Computed values

MACE-MPA-0 (machine-learned potential) predicts that Li2SeO4 [Cmcm] (remark: without LO-TO splitting) has a highest Γ-point phonon frequency of 820 cm^-1.
PET-OMat-S (machine-learned potential) predicts that RbZn₄As₃ [P4/mmm] (remark: without LO-TO splitting) has a highest Γ-point phonon frequency of 212 cm^-1.
PET-OMat-S (machine-learned potential) gives MnFe₃Pt₂Pd₂ [Pmmm] (remark: without LO-TO splitting) a highest Γ-point phonon frequency of 250 cm^-1.
PBEsol gives hcp cobalt [P6₃/mmc] (under 15 GPa pressure) (remark: without LO-TO splitting) a highest Γ-point phonon frequency of 315 cm^-1.
MACE-MPA-0 (machine-learned potential) predicts that VRuSi [F-43m] (remark: without LO-TO splitting) has a highest Γ-point phonon frequency of 292 cm^-1.
PBE+D3(BJ) gives AlBNP [P-6m2] (under +1.5% shear between [1-100] and [11-20]) (remark: without LO-TO splitting) a highest Γ-point phonon frequency of 1025 cm^-1.
PBEsol gives SnGe₂C₃ [Imm2] (lattice fixed to that of SnSi₂C₃) (remark: without LO-TO splitting) a highest Γ-point phonon frequency of 824 cm^-1.
GFN1-xTB (tight binding) predicts that Ti₄GeC₃ [P-43m] (remark: without LO-TO splitting) has a highest Γ-point phonon frequency of 583 cm^-1.
non-SCC DFTB (tight binding) gives SiO2 [Imma] (+1.6% biaxial strain in the (100) plane) (remark: without LO-TO splitting) a highest Γ-point phonon frequency of 1219 cm^-1. When unstrained SiO2 (rutile (stishovite), P42/mnm) is measured, the highest zone-centre phonon is 967 cm⁻¹ (Raman scattering).
GFN1-xTB (tight binding) predicts that WMoS₄ [P-6m2] (+2% strain along the [11-20] axis, no transverse cell relaxation) (remark: doubtful: it relaxed to a cell whose proportions differ from the given one's by over 8%; without LO-TO splitting) has a highest Γ-point phonon frequency of 438 cm^-1.
MACE-MPA-0 (machine-learned potential) predicts that TiSn₂SiO₈ [P-1] (remark: without LO-TO splitting) has a highest Γ-point phonon frequency of 781 cm^-1.
MACE-MPA-0 (machine-learned potential) gives VAsF [Cmmm] (remark: not the ground state; without LO-TO splitting) a highest Γ-point phonon frequency of 394 cm^-1.
PBE predicts that beta1-PdZn (-1.6% [001] uniaxial strain) (remark: without LO-TO splitting) has a highest Γ-point phonon frequency of 180 cm^-1.
PET-OMAD-S (machine-learned potential) gives SrB6 [Pm-3m] (-2.4% uniaxial strain along [110], other dimensions held) (remark: without LO-TO splitting) a highest Γ-point phonon frequency of 1231 cm^-1.
PBEsol predicts that SnSiO₄ [Cmmm] (remark: without LO-TO splitting) has a highest Γ-point phonon frequency of 826 cm^-1.
MACE-MPA-0 (machine-learned potential) gives InAlSe₃ [R32] (remark: without LO-TO splitting) a highest Γ-point phonon frequency of 252 cm^-1.
GFN1-xTB (tight binding) predicts that 4H-germanium (remark: without LO-TO splitting) has a highest Γ-point phonon frequency of 228 cm^-1. Experiment gives Ge (diamond, Fd-3m) a highest zone-centre phonon of 300.7 cm⁻¹ (single crystal, 298 K, Raman scattering).
PBEsol gives Sn₂Si₃ [Cm] (biaxially strained by -1% in the (001) plane) (remark: without LO-TO splitting) a highest Γ-point phonon frequency of 476 cm^-1.
PET-OMat-S (machine-learned potential) gives In₂GaSbAs₂ [Imm2] (remark: without LO-TO splitting) a highest Γ-point phonon frequency of 231 cm^-1.
PBEsol gives Li₂BaMgP₂O₈ [P-3m1] (remark: without LO-TO splitting) a highest Γ-point phonon frequency of 1064 cm^-1.
SevenNet-0 (machine-learned potential) predicts that SnGeSi₆ [P-42m] (under 2 GPa pressure) (remark: without LO-TO splitting) has a highest Γ-point phonon frequency of 414 cm^-1.
MACE-MPA-0 (machine-learned potential) predicts that Ga₂PN [P-4m2] (under 8 GPa pressure) (remark: without LO-TO splitting) has a highest Γ-point phonon frequency of 375 cm^-1.
SevenNet-l3i5+D3(BJ) (machine-learned potential) predicts that Al₂SeS [R3m] (remark: without LO-TO splitting) has a highest Γ-point phonon frequency of 550 cm^-1.
PET-OMat-S (machine-learned potential) predicts that Li₂BiSbO₆ [P4/m] (remark: without LO-TO splitting) has a highest Γ-point phonon frequency of 753 cm^-1.